Computed values

[GGA-PBEsol] L12 Ni3Ge [Pm-3m] (remark: doubtful): DOS within ~0.2 eV of EF = 0.477 states/eV per atom
[PBE+U] Rb2TlFeF6 [Fm-3m]: calculated Eg sampled on the k-grid (possibly larger than the full-zone gap, set to 0 when less than 0.1 eV) = 2.96 eV
[MACE-MPA-0 (machine-learned potential)] NbRe2 [P-3m1] (remark: without LO-TO splitting): top zone-centre optical mode = 147 cm-1
[GGA-PBEsol] Mg2Pt3O8 [R-3m], +2% biaxial strain in the (10-10) plane: atomic volume = 12.0 Å^3/atom
[LDA] TiS2 [P-3m1], +3% biaxial strain in the (0001) plane, other dimensions held (remark: doubtful): DOS within ~0.2 eV of EF = 0.169 states/eV per atom
[PET-OMAD-S (machine-learned potential)] PtNiSi2 [Pmn2_1], -2.4% biaxial strain in the (010) plane: strain energy = 10.09 meV/atom, avg. in-plane stress (+ = tension) = -5.235 GPa
[GGA-PBE] InAlSe3 [P6_3/mmc] (remark: without LO-TO splitting): top zone-centre optical mode = 339 cm-1
[optB88-vdW] ScInO3 [R32]: calculated direct gap Eg,dir = 3.191 eV
[PET-OMat-S (machine-learned potential)] ZrSiO4 [R-3m], at 4 GPa: atomic volume = 21.9 Å^3/atom [experiment: ZrSiO4 (I41/amd) at ambient pressure: volume = 10.86 Å³/atom (diffraction)]
[HSEsol] ordered AlP0.5Sb0.5 [P3m1]: calculated direct gap Eg,dir = 0.816 eV
[GGA-PBEsol] NiCoSi [Pnma]: ρ = 7.678 g cm⁻³, nearest-neighbor distance averaged over all atoms = 2.298 Å, a-axis length = 4.866 Å, b = 3.696 Å, cell length c = 7.010 Å, avg. NN distance at the Ni site (15 neighbors) = 2.625 Å [experiment: a = 4.964 Å (powder, Guinier X-ray diffraction, on the paper's own axes)]
[r²SCAN] LuGa2AlO6 [R3]: CBM effective mass = 0.34 mₑ
[GGA-PBEsol] Nb2VN3 [C2/m]: a-axis length = 10.03 Å, b = 3.002 Å, cell length c = 8.703 Å, ρ = 7.828 g cm⁻³, nearest-neighbor distance averaged over all atoms = 2.105 Å, angle β between the conventional lattice vectors a and c = 115.5 deg
[GGA-PBEsol] MnFeNi2 [Imm2], +0.5% biaxial strain in the (001) plane: a-axis length = 3.504 Å, b = 3.504 Å, cell length c = 6.957 Å, ρ = 8.870 g cm⁻³, nearest-neighbor distance averaged over all atoms = 2.449 Å, smallest first-neighbour distance of manganese = 2.443 Å
[RPBE] Cd4AlVO8 [P2/m] (remark: doubtful): directionally averaged hole effective mass (harmonic mean) = 2.087 mₑ
[GGA-PBEsol] alpha-LiBi, +1.6% uniaxial strain along [100] (remark: doubtful: the k-mesh, or the interpolation on it, may be too coarse): minimum optical phonon frequency ω_min at the Γ point (imaginary modes negative) = 182.0 cm-1